Formula	Space group	Case	Functional	Remark	Volume [Å³ per atom]	observed
AgAlSe<sub>2</sub>	P-4m2	-1.5% (001) biaxial strain	r2SCAN+D3(BJ)	-	23.9	unstrained AgAlSe2 (I-42d): volume 23.83 Å³/atom (diffraction)
Nb<sub>3</sub>VAu<sub>2</sub>	P1	-	DFT-r2SCAN	-	16.9	-
V<sub>2</sub>Pd<sub>2</sub>GeSi	Pmc2<sub>1</sub>	-	DFT-PBEsol	-	14.0	-
Ti2SnSe6	P-31m	-	r2SCAN+D3(BJ)	-	23.5	-
CuMgSe<sub>2</sub>	Cmc2<sub>1</sub>	-	PET-OMat-S (machine-learned potential)	-	22.3	-
Cu<sub>2</sub>GeTe<sub>3</sub>	Imm2	-	DFT-r2SCAN	-	26.8	-
FeCo<sub>5</sub>Li<sub>2</sub>	I4/mmm	under uniaxial strain of -1.6% in the [100] direction	DFT-PBEsol	-	10.7	-
CsRhS2	R3m	-	DFT-r2SCAN	-	22.5	-
Zn2LaAuTe4	P2/m	at 4 GPa	DFT-r2SCAN	doubtful: the cells may differ in a second way, such as a distortion that only some of them made, so their differences needn't come from the stated change	26.0	-
ScAgCd<sub>2</sub>	Fm-3m	-	MS0	-	19.5	-
C4H6O4	P21/c	-	rVV10	-	9.1	volume 9.92 Å³/atom (273 K, diffraction)
Ir<sub>3</sub>PtNi<sub>2</sub>	P3m1	-	DFT (LDA)	-	13.0	-
NiRuAl<sub>3</sub>	Cmcm	-	DFT-r2SCAN	-	13.1	-
Fe2P2O7	P21/c	-	DFT-r2SCAN	-	11.0	volume 10.37 Å³/atom (296 K, diffraction)
SnGeSeTe	Pmmm	at 2 GPa	PET-MAD-S 1.6 (machine-learned potential)	-	26.4	-
Mg<sub>2</sub>Au<sub>2</sub>Ga	P4/mbm	-	DFT-PBEsol	-	18.4	-
C<sub>10</sub>H<sub>6</sub>Cl<sub>2</sub>AuI<sub>4</sub>N<sub>2</sub>	P-1	-2% (001) biaxial strain	HSE06+D3(BJ)	-	17.1	-
Zr<sub>4</sub>NO	P-42<sub>1</sub>m	-	MACE-MPA-0 (machine-learned potential)	-	16.3	-
Hf<sub>2</sub>Zr<sub>2</sub>Se<sub>7</sub>Te	Pm	under uniaxial strain of -0.75% in the [100] direction	HSE06+D3	-	26.4	-
Rh<sub>4</sub>Ni<sub>3</sub>PtGe<sub>4</sub>	P-43m	under an applied pressure of 9 GPa	PET-OMAD-S (machine-learned potential)	-	13.9	-
Ga<sub>2</sub>AlN<sub>3</sub>	P3m1	+2% (0001) biaxial strain	DFT-HSE06	-	11.4	-
Hg3Cu7	C2/m	-	DFT-PBEsol	-	14.1	-
LaInWO<sub>6</sub>	P312	-	GAM	-	14.8	-
Rh<sub>2</sub>Pd<sub>3</sub>	R-3m	under uniaxial strain of -0.8% in the [1-100] direction	DFT-r2SCAN	-	14.4	-
UPb<sub>3</sub>	P4/mmm	-	MACE-MPA-0 (machine-learned potential)	-	28.1	UPb3 (Pm-3m): volume 27.49 Å³/atom (diffraction)
Cs<sub>2</sub>LiLuI<sub>6</sub>	Fm-3m	-	DFT-HSE06	-	42.9	-
Hf4Ta4MnFe7	P-43m	-	DFT-PBEsol	-	14.3	-
Ir<sub>5</sub>Al<sub>6</sub>	Immm	-	TM	-	14.1	-
Y<sub>3</sub>Ni<sub>2</sub>Ag<sub>3</sub>	P-62m	+2% (0001) biaxial strain	PET-OMAD-S (machine-learned potential)	-	19.9	-
Pb4CdTe5	C2/m	at 1.5 GPa	DFT-PBEsol	-	31.1	-
Cu2HgSnSTe3	Cm	-	PET-OMAD-S (machine-learned potential)	-	27.2	-
C15 YCo<sub>2</sub>	-	-	PET-OMat-S (machine-learned potential)	-	15.2	volume 15.65 Å³/atom (diffraction)